bct elemental tin (I4/mmm, #139), -3.6% uniaxial strain along [100], other dimensions held by WC+SOC → theoretical band gap 0.00 eV [experimental value: unstrained Sn (Fd-3m): band gap 0 eV (at an unstated temperature)]